First-principles data

Cu, (001) film, about 11 Å thick, with Pt for the outermost Cu by DFT (PBE) → calculated band gap 0.00 eV
rutile TiO₂ (100) surface, 4.6 Å thick film by DFT (PBE) → calculated band gap 3.16 eV [observed: bulk TiO2 (rutile, P42/mnm): band gap 3.06 eV]
TiZr₂S₃Se₃ in R3, no. 146, 2D sheet, 1L by DFT-LDA → calculated band gap 0.19 eV
GaIn₂NAs₂ in Imm2, no. 44 by PBE+D4 → calculated band gap 0.00 eV
CsCl in Pm3̄m, no. 221 by DFT (PBE) → calculated band gap 5.00 eV [observed: band gap 8.2 eV]
VMnN₂ (112̄0) surface in R3̄m, no. 166, 7.2 Å thick film by revPBE → calculated band gap 0.00 eV
Na₅Cl₃Br₂ (100) surface in C2/m, no. 12, 9.1 Å thick film by HSE06@PBE → calculated band gap 5.53 eV
Ta₃NbO₈ in C2/m, no. 12 by LAK → calculated band gap 0.00 eV
h-ScN in P63/mmc, (11-20) surface, 5.5 Å film by LAK → calculated band gap 1.18 eV [observed: bulk ScN (Fm-3m): band gap 0.9 eV]
tetragonal MgF₂ (001) surface, 7.5 Å thick film by HSE06@PBE → calculated band gap 8.14 eV [observed: bulk MgF2 (P42/mnm): band gap 12.0 eV]
Zr₄CN₃ in P2/m, no. 10 by DFT (r2SCAN) → calculated band gap 0.00 eV
zinc-blende SiGe (110) surface, 3.9 Å film with H-terminated surfaces by DFT (PBE) → calculated band gap 2.27 eV [observed: Si0.5Ge0.5 (alloy, amorphous): optical gap 1.45 eV (film, hydrogenated a-Si,Ge:H, about 50 at.% Ge, glow discharge, Tauc plot)]
NiCoSi₂As₂ (112̄0) surface in R3m, no. 160, 6.1 Å thick film by DFT (PBE) → calculated band gap 0.00 eV
NbZrHfN₃ (010) surface in Imm2, no. 44, 8.9 Å thick film by DFT (PBEsol) → calculated band gap 0.00 eV
rock-salt TaC (110) surface, 7.8 Å thick film by r2SCAN+D3(BJ) → calculated band gap 0.00 eV
MoSrBaO₄ in I4mm, no. 107 by hybrid DFT (HSE06) → calculated band gap 0.00 eV
Ge₂SiP₃ in Cm, no. 8, 2D sheet, 2-layer stack by HSE06@PBE → calculated band gap 1.41 eV
GaBiO₃ (001) surface in C2/m, no. 12, 20.7 Å thick film by DFT (PBE) → calculated band gap 1.85 eV
GeSnSSe in R3m, no. 160 by HSE06@PBE (remark: doubtful: the step to a band edge, which was taken from another method's bands, may not hold here) → calculated band gap 0.00 eV
stishovite (SiO₂) by PBEsol+D3(BJ) → calculated band gap 5.38 eV [observed: optical gap 8.75 eV (single crystal, 290 K, optical absorption threshold)]
rock-salt MgS in Fm-3m, (110) surface, 5.5 Å film by HSE06@PBE → calculated band gap 1.77 eV
Sb₂AsClBr₂ in Pmn2₁, no. 31 by HSE06@PBE (remark: doubtful: the cell's symmetry or starting geometry may have kept it from a lower structure) → calculated band gap 0.47 eV
WTi (100) surface in Cmmm, no. 65, 6.3 Å thick film by DFT (PBE) → calculated band gap 0.00 eV
TaTiO₄ (100) surface in I4̄m2, no. 119, 3.9 Å thick film by DFT (PBE) → calculated band gap 0.00 eV